First-principles data

Compound	Space group	System	Method	Remark	Result	experiment
ordered ZnS0.5Se0.5	#156	ε_biax = +2% in the (0001) plane	DFT (PBEsol)	-	lattice constant a 3.959 Å; lattice constant c 6.302 Å; density 4.695 g/cm³; mean distance to the nearest neighbour 2.369 Å; shortest distance from Zn to its first shell of neighbours 2.328 Å; longest distance from Zn to its first shell of neighbours 2.453 Å	-
NbTaV2O8	#44	uniaxially strained by -2.4% along [010], zero transverse strain	DFT (PBE)	-	mean distance to the nearest neighbour 1.962 Å; shortest distance from V to its first shell of neighbours 1.933 Å; longest distance from V to its first shell of neighbours 2.041 Å	-
NaLi5Cl6	#12	-	DFT-LDA	-	formation energy -2.01 eV/atom	-
C14 Os2Y	-	ε_biax = -3% in the (0001) plane	DFT (PBEsol)	-	volume 16.9 Å³/atom	-
cubic HfO2	Fm-3m	-	DFT (PBE)	-	calculated band gap 3.80 eV	HfO2 (monoclinic, P21/c): band gap = 5.8 eV
Mn3AgN	P-4m2	-2% biaxial strain in the (001) plane	DFT (PBEsol)	doubtful	energy relative to the unstrained cell 9.298 meV/atom	-
NbNi2AsO7	#8	-	PBE+U	-	formation energy -1.95 eV/atom	-
Bi2Se3	-	sheet	HSE06 hybrid DFT	-	electron affinity 5.00 eV	-
PbCsCl2Br perovskite	#123	-	GW (G0W0 from PBE)	-	calculated band gap 2.71 eV	PbCsCl2Br (alloy, Pnma): band gap = 2.88 eV
TiSn3S8	-	sheet, on the lattice of ZrSn3S8	WC	-	electron affinity 6.17 eV	-
Sn2SbI	#156	-	DFT (PBEsol)	doubtful	elastic constant C11 31.52 GPa; elastic constant C12 21.71 GPa; elastic constant C13 11.33 GPa; elastic constant C33 20.94 GPa; elastic constant C44 -3.75 GPa	-
BN (boron nitride)	#187	under 2 GPa	rVV10	-	volume 8.7 Å³/atom	BN (F-43m) at ambient pressure: volume = 5.91 Å³/atom (diffraction)
Cr4GaAlC2	P-6m2	-	SCAN	-	calculated band gap 0.00 eV	-
In4PN3	P-43m	-	r2SCAN+SOC	-	Vickers hardness (empirical estimate) 6.784 GPa; longitudinal speed of sound in a polycrystal 5.290 km/s; transverse speed of sound in a polycrystal 2.692 km/s; elastic Debye temperature 343.9 K	-
MoRu2Nb	#99	-	DFT (PBEsol)	-	lowest optical phonon at the zone centre (negative if imaginary) 112.8 cm⁻¹	-
ordered Mg0.125Zn0.875Te	#6	-	DFT (PBE)	-	calculated band gap 1.33 eV	-
Al5InN6	#156	applied [0001]–[11-20] shear of +3.6%	HSE06@PBE	-	calculated band gap 2.60 eV	-
MgCu2Zn3O6	R3	-	SevenNet-l3i5 (machine-learned potential)	-	elastic constant C44 21.63 GPa	-
ordered Sc0.5Al0.5N	#123	-	DFT (PBE)	-	lowest optical phonon at the zone centre (negative if imaginary) 169.8 cm⁻¹	-
AlMn3Mg2Se8	#166	-	MACE-MPA-0 (machine-learned potential)	without LO-TO splitting	highest zone-center phonon 300 cm-1	-
GaAlNP	Pmm2	-	PET-MAD-S 1.6 (machine-learned potential)	-	elastic Debye temperature 571.4 K	-
ordered Ge0.5Si0.5C	#160	-	DFT (PBE)	-	volume 11.8 Å³/atom	-
Ga3Sc2AlN6	#156	under uniaxial strain of +1% in the [0001] direction	DFT (PBEsol)	-	mean transverse strain -0.158 %	-
Fe2O3 (iron(III) oxide)	#167	ε_biax = -3% in the (0001) plane	MACE-MPA-0 (machine-learned potential)	-	volume 10.5 Å³/atom	unstrained Fe2O3 (C2/c): volume = 10.07 Å³/atom (293 K, diffraction)